First-principles data

[PBE] cubic Si7C [P-43m]: unit-cell parameter a = 5.194 Å
[r²SCAN] orthorhombic SnSi3CGe3 [Pmm2], point defect Bi_Sn, substituted fraction x = 1/4: unit-cell parameter a = 3.822 Å, lattice constant b = 7.706 Å, cell parameter along the c axis = 5.312 Å, ⟨d_NN⟩ (dopant site, 4-fold coordination) = 2.654 Å, relative change in volume per atom = 1.045 %
[r2SCAN+D3(BJ)] 2H-WS2, point defect Ta_W, substituted fraction x = 1/8: unit-cell parameter a = 3.195 Å, cell parameter along the c axis = 12.24 Å, ⟨d_NN⟩ (dopant site, 6-fold coordination) = 2.432 Å, relative change in volume per atom = 0.424 %
[PBEsol] cubic EuF2: unit-cell parameter a = 5.750 Å; vs lab value: a = 5.84 Å (powder diffraction)
[PBEsol] rock-salt ScP [Fm-3m], Ge substituting for P, 1 in 16: unit-cell parameter a = 5.265 Å, ⟨d_NN⟩ (dopant site, 6-fold coordination) = 2.682 Å, relative change in volume per atom = 0.660 %
[PBE] kesterite-type SnZnCu2Se4, point defect Ag_Cu (site 1 of 2), substituted fraction x = 1/8: unit-cell parameter a = 5.806 Å, cell parameter along the c axis = 11.57 Å, ⟨d_NN⟩ (dopant site, 4-fold coordination) = 2.619 Å, relative change in volume per atom = 1.547 %
[PBE] cubic TiAgTl2F6 [Fm-3m]: unit-cell parameter a = 9.041 Å, calculated density = 6.099 g/cm^3, average nearest-neighbor distance ⟨d_NN⟩ = 2.248 Å, mean bond length at the Tl site for 12-fold coordination = 3.214 Å
[r²SCAN] C14 Cr2Hf: unit-cell parameter a = 5.019 Å, cell parameter along the c axis = 8.057 Å, calculated density = 10.68 g/cm^3, average nearest-neighbor distance ⟨d_NN⟩ = 2.618 Å, minimum distance between any two atoms = 2.484 Å; vs lab value: a = 5.067, c = 8.237 Å (C14), density = 10.2 g/cm³ (C14)
[PBE] trigonal ZnCd2S2Se [P3m1], point defect Ga_Zn, substituted fraction x = 1/4: unit-cell parameter a = 4.165 Å, cell parameter along the c axis = 10.25 Å, ⟨d_NN⟩ (dopant site, 4-fold coordination) = 2.543 Å, relative change in volume per atom = 1.671 %
[PBE] TiSiO4 [C2]: unit-cell parameter a = 9.229 Å, lattice constant b = 5.288 Å, cell parameter along the c axis = 9.289 Å, calculated density = 2.051 g/cm^3, average nearest-neighbor distance ⟨d_NN⟩ = 1.705 Å, angle β between the conventional lattice vectors a and c = 90.94 °
[PBEsol] rhombohedral CdZnSe2 [R3m]: unit-cell parameter a = 4.132 Å, cell parameter along the c axis = 20.45 Å, calculated density = 5.532 g/cm^3, average nearest-neighbor distance ⟨d_NN⟩ = 2.490 Å, minimum distance between any two atoms = 2.433 Å
[LDA] rhombohedral AlB3P2As2 [R3m], point defect Ge_As (3-fold site), substituted fraction x = 1/8: unit-cell parameter a = 3.382 Å, cell parameter along the c axis = 34.45 Å, ⟨d_NN⟩ (dopant site, 3-fold coordination) = 2.057 Å, relative change in volume per atom = -0.713 %
[PBE+D3(BJ)] Al4Te2SeS [P3m1], Ge substituting for Al (site 2 of 4), 1 in 16: unit-cell parameter a = 3.869 Å, cell parameter along the c axis = 16.35 Å, ⟨d_NN⟩ (dopant site, 4-fold coordination) = 2.542 Å, relative change in volume per atom = -0.220 %
[r²SCAN] tetragonal Hf2Ta3C5 [I4/mmm], point defect O_C (next to 6 Ta), x_O = 4%: unit-cell parameter a = 3.211 Å, cell parameter along the c axis = 22.63 Å, ⟨d_NN⟩ (dopant site, 6-fold coordination) = 2.418 Å, relative change in volume per atom = 0.417 %
[PBEsol] trigonal In3P2Sb [P3m1], point defect Ge_Sb, biaxially strained by +2% in the (0001) plane ({111} in cubic notation), substituted fraction 1/4: unit-cell parameter a = 4.378 Å, cell parameter along the c axis = 10.45 Å, ⟨d_NN⟩ (dopant site, 4-fold coordination) = 2.625 Å, relative change in volume per atom = -0.327 %
[PBE] trigonal NbTi2HfN4 [P3m1]: unit-cell parameter a = 3.011 Å, cell parameter along the c axis = 10.64 Å